Computed values

Al5P3AsSb (R3m); MACE-MPA-0 (machine-learned potential); volume per atom: 22.7 Å³ per atom
wurtzite CdS (P63mc); PBEsol; volume per atom: 24.7 Å³ per atom; vs observed: volume 25.12 Å³/atom (diffraction)
WSe3 (Im-3); HISS; volume per atom: 21.9 Å³ per atom
monoclinic Al2Ga4N4PSb (Cm, #8), (100) biaxial strain, ε = +1.5%; SOGGA; volume per atom: 14.6 Å³ per atom
Hf2SnS3Se3 (P3m1), +3% biaxial strain in the (0001) plane; BEEF-vdW; volume per atom: 27.4 Å³ per atom
tetragonal Hf4RuV (P4/mmm, #123); r²SCAN (remark: not the ground state); volume per atom: 19.2 Å³ per atom
La2Y3LiS8 (P1); r²SCAN; volume per atom: 21.9 Å³ per atom
cubic Cu4InSc (F-43m, #216), under uniaxial strain of +2.4% in the [001] direction; BLYP; volume per atom: 15.9 Å³ per atom
monoclinic CSi3 (C2/m, #12), (001) biaxial strain, ε = +1.5%; Tersoff (force field); volume per atom: 14.7 Å³ per atom
Pd2CuSn (I4/mmm); PBEsol; volume per atom: 15.0 Å³ per atom
tetragonal CoNiPd10 (I4/mmm, #139); PET-OMat-S (machine-learned potential); volume per atom: 14.6 Å³ per atom
tetragonal La3SrZn2 (P4/mmm, #123); PBEsol; volume per atom: 30.9 Å³ per atom
trigonal O6SnTeZn (P312, #149); PBEsol; volume per atom: 11.7 Å³ per atom
tetragonal Cd3Mg2SeTe4 (I-4m2, #119); PET-OMAD-S (machine-learned potential); volume per atom: 32.3 Å³ per atom
monoclinic PbSn2Te4Zn (C2/m, #12); PBEsol; volume per atom: 29.4 Å³ per atom
orthorhombic Rh5V3 (Amm2, #38); HSE06; volume per atom: 13.2 Å³ per atom
monoclinic Ag2Pd3Pt3 (C2/m, #12); r²SCAN; volume per atom: 15.5 Å³ per atom
orthorhombic MoN3Y (Cmcm, #63); r²SCAN+SOC; volume per atom: 13.5 Å³ per atom
tetragonal BaCa4Mg (P4/mmm, #123); WC; volume per atom: 38.5 Å³ per atom
hexagonal BiInNi (P6_3mc, #186); r²SCAN; volume per atom: 22.3 Å³ per atom
monoclinic AuPS2 (Cm, #8), under uniaxial strain of +2.4% in the [001] direction; r²SCAN+D4; volume per atom: 22.0 Å³ per atom
tetragonal zirconium monosulfide (ZrS) (P4/nmm, #129); r²SCAN; volume per atom: 18.0 Å³ per atom; vs observed: volume 19.88 Å³/atom (diffraction)
cubic BeS4Zn3 (P-43m, #215); MS2; volume per atom: 18.2 Å³ per atom
orthorhombic indium(I) sulfide (In2S) (Cmcm, #63), (001) biaxial strain, ε = -1.5%; HSE06; volume per atom: 24.2 Å³ per atom